First-principles data

formula & symmetry & system & theory & remark & top zone-centre optical mode [cm^-1] & experimental value \\
\hline
monoclinic SO$_{3}$ & P2$_{1}$/c, No. 14 & +3% [001]/[010] shear strain & SevenNet-l3i5+D3(BJ) (machine-learned potential) & without LO-TO splitting & 1431 & - \\
Sr4SbPBr2 & I-4m2 & pressure: 4 GPa & GGA-PBEsol & without LO-TO splitting & 265 & - \\
Cd2ZnTe3 & P3m1 & +1% biaxial strain in the (0001) plane, other dimensions held & HSE06 hybrid DFT & without LO-TO splitting & 175 & - \\
CaCoRuGe2 & I-4m2 & - & GGA-PBEsol & without LO-TO splitting & 310 & - \\
cubic HfRh$_{3}$B & Pm$\bar{3}$m, No. 221 & - & r2SCAN meta-GGA & without LO-TO splitting & 564 & - \\
wurtzite SiGe & P63mc & +3.6% shear strain between [11-20] and [0001] & DFT-LDA & without LO-TO splitting & 410 & Si0.5Ge0.5 (diamond-type random alloy, Fd-3m): highest zone-centre phonon = 490 cm⁻¹ (film, 300 K, Raman scattering) \\
GaSb3STe5 & R3m & at 2 GPa & rVV10 & without LO-TO splitting & 205 & - \\
trigonal Ir$_{2}$NiSi$_{6}$ & P$\bar{3}$m1, No. 164 & - & SevenNet-l3i5 (machine-learned potential) & without LO-TO splitting & 324 & - \\
hexagonal MoB$_{2}$ & P6$_{3}$/mmc, No. 194 & with the lattice vectors of CrB$_{2}$ & HSE06 hybrid DFT & without LO-TO splitting & 1114 & - \\
orthorhombic Ti$_{3}$In$_{5}$ & Pmmm, No. 47 & - & r2SCAN meta-GGA & without LO-TO splitting & 268 & - \\
rhombohedral Pb$_{4}$SSe$_{2}$Te & R3m, No. 160 & - & PET-MAD-S 1.6 (machine-learned potential) & without LO-TO splitting & 204 & - \\
tetragonal Ba$_{3}$SiSe$_{5}$ & I4/mcm, No. 140 & - & MACE-MPA-0 (machine-learned potential) & without LO-TO splitting & 429 & - \\